Crystal  Space group  Case  expt.  Theory  Remark  Result
Pd₅Mn  Cmmm, no. 65  -  -  optB86b-vdW  -  volume 14.7 Å^3/atom
2H-TaSe2  P63/mmc  -  band gap = 0 eV (a metal, no gap)  DFT-LDA  -  calculated band gap 0.00 eV
Pt8B3C  P4/mmm  -  -  DFT-LDA  -  N(E) within ~0.4 eV of EF 0.334 states/eV per atom
Mo₂B₃  Imm2, no. 44  -  -  GGA-PBEsol  -  lowest zone-center optical phonon frequency (negative if imaginary) 190.3 1/cm; electron-phonon coupling strength λ 0.466; electronic mean free path ℓ at 300 K 7.451 nm
Na₂TlPSe₄  I4̄2m, no. 121  -  -  HSE  -  density 4.300 g/cm^3; mean nearest-neighbor separation 2.530 Å; a 7.442 Å; lattice parameter c 8.328 Å; mean first-shell distance ⟨R⟩ for the Se site 2.204 Å
CsInSe2  C2/c  -  CsInSe2 (phase not stated): band gap = 2.81 eV  RS-DDH  -  calculated band gap 3.60 eV
Sr₂Ni₂Ru₂Si₃Ge  C2, no. 5  -1.5% equibiaxial strain in (001)  -  r²SCAN+rVV10  -  calculated band gap 0.00 eV
TiO₂(B)  -  -  -  HSE  doubtful: it includes the strain energy of another functional's geometry  energy difference ΔE relative to the anatase polymorph 1.11 meV per atom
Hf₃Te₂  I4/mmm, no. 139  +0.75% equibiaxial strain in (001)  -  HSE06+D3(BJ)  -  volume 23.0 Å^3/atom
α-FeF₃  -  -  -  GGA-PBEsol  not the ground state; doubtful: two programs disagree under PBEsol  calculated band gap 0.10 eV
Ba₄BiAsO₈  Cmmm, no. 65  keeping the Ba₄BiSbO₈ lattice  -  r²SCANh  -  calculated band gap 2.46 eV
Ru₅Ge  P2/m, no. 10  -1% [010] uniaxial strain  -  SOGGA  -  N(E) within ~0.2 eV of EF 1.057 states/eV per atom; strain energy per atom 1.103 meV per atom; axial stress under uniaxial loading (tensile positive) -2.526 GPa
CaMoAsO6  P312  -  -  r²SCAN  -  magnetic moment 0.11 Bohr magnetons per atom
ScPt₂Zn  I4/mmm, no. 139  -2.25% uniaxial deformation along [100], cell otherwise fixed  -  r²SCAN  without LO-TO splitting  ω_max(Γ) 281 1/cm
PoSe₂  P1̄, no. 2  -  -  DFT-LDA  -  volume 27.0 Å^3/atom
zinc-blende CdS  F-43m  +0.75% uniaxial strain along [111]  unstrained CdS (cubic, F-43m): band gap = 2.5 eV (direct)  GW (G0W0 from HSE06)  -  calculated lowest direct bandgap 2.474 eV